{"compound": "IrPt4Ni5", "space_group": "P4/mmm", "system": "(101) surface, 10.6 Å film", "method": "r2SCAN", "net moment [μB/atom]": 0.64}
{"compound": "CdZn5SSe5", "space_group": "Cm", "system": "neutral Zn vacancy (site 2 of 5), 36-atom cell", "method": "HSE06", "remark": "doubtful: the k-mesh, or the interpolation on it, may be too coarse", "net spin moment of the cell [μB]": 2, "largest spin moment on one atom [μB]": 0.240}
{"compound": "beta-Sn3N4", "method": "MACE-MPA-0 (machine-learned potential)", "elastic constant C44 [GPa]": 27.84, "highest zone-centre vibration of the computed cell [cm⁻¹]": 704.6, "Poisson's ratio (Hill average)": 0.370, "Vickers hardness (empirical estimate) [GPa]": 5.520, "longitudinal speed of sound in a polycrystal [km/s]": 5.562, "transverse speed of sound in a polycrystal [km/s]": 2.526, "lab value": "Sn3N4 (Fd-3m): Vickers hardness 11 GPa (load 1 N)"}
{"compound": "Ba2Ca3Ag2 intermetallic", "space_group": "#12", "system": "(110)-oriented surface, 4.2 Å film", "method": "PBEsol", "density of states within about 0.2 eV of the Fermi level [states/eV per atom]": 0.906}
{"compound": "MgZr2In intermetallic", "space_group": "#123", "system": "Zn_Mg, 1 in 8", "method": "r2SCAN", "substitution energy [eV]": -0.32}
{"compound": "In3Ge", "space_group": "I4/mmm", "method": "PBEsol", "energy of formation [eV/atom]": 0.10}
{"compound": "Fe3Co2Pd intermetallic", "space_group": "#123", "system": "(110)-oriented surface, 7.7 Å film", "method": "HSE06", "density of states within about 0.2 eV of the Fermi level [states/eV per atom]": 0.220, "spin polarisation near the Fermi level [%]": 2.70, "largest spin moment on one atom [μB]": 3.453}
{"compound": "Heusler TiCu2Al", "system": "Mn_Al, 1 in 8", "method": "PBEsol", "substitution energy [eV]": 1.51}
{"compound": "VCrRuGa intermetallic", "space_group": "#216", "system": "(110)-oriented surface, 8.4 Å film", "method": "SCAN+rVV10", "remark": "doubtful: it includes the strain energy of another functional's geometry", "surface energy [J/m2]": 2.48}
{"compound": "Y3Co intermetallic", "space_group": "#62", "method": "r2SCAN", "lattice constant a [Å]": 6.935, "lattice constant b [Å]": 9.508, "lattice constant c [Å]": 6.314, "density [g/cm³]": 5.195, "mean distance to the nearest neighbour [Å]": 2.686, "shortest distance between two atoms [Å]": 2.622, "lab value": "a = 7.035, b = 9.426, c = 6.336 Å (cementite Fe3C-type orthorhombic, Pnma setting, powder XRD, on the paper's own axes)"}
{"compound": "iron cobalt nickel boride FeCo2NiB4", "space_group": "#6", "system": "Al_B (site 3 of 4), 1 in 16", "method": "PBEsol", "substitution energy [eV]": 2.32}
{"compound": "barium bismuth tantalum oxide Ba2BiTaO6", "space_group": "#148", "system": "Ge_Ta, 1 in 4", "method": "r2SCAN+D3(BJ)", "substitution energy [eV]": 6.30}
{"compound": "silver zinc fluoride Ag2ZnF5", "space_group": "#63", "system": "(001)-oriented surface, 15.9 Å film", "method": "MS-B86bl", "work function [eV]": 6.55}
{"compound": "Hf3Zr2C2N3", "space_group": "I4mm", "method": "SOGGA", "remark": "doubtful: it includes the strain energy of another functional's geometry", "energy of formation [eV/atom]": -1.62}
{"compound": "cadmium mercury telluride Cd4Hg3Te7", "space_group": "#5", "system": "Al_Cd (site 3 of 4), 1 in 8", "method": "r2SCAN", "substitution energy [eV]": 0.97}
{"compound": "NiAl5 intermetallic", "space_group": "#123", "system": "(110)-oriented surface, 9.9 Å film", "method": "HISS", "work function [eV]": 4.42}